Crystal & observed & Functional & Heat of formation [eV per atom] \\
\hline
D022 VAl3 & formation enthalpy = -0.288 eV per atom (at 298 K, by calorimetry) & SCAN & -0.32 \\